Simulation summary

CdSiP2 [I-42d]
functional: r2SCAN0
Debye temperature: 406 K
expt.: Debye temperature 282 K (chalcopyrite)

CsSCN (cesium thiocyanate) [Pnma]
functional: HSE06+D3
Debye temperature: 143 K
expt.: Debye temperature 132 K (from elastic constants, from room-temperature ultrasonic elastic constants)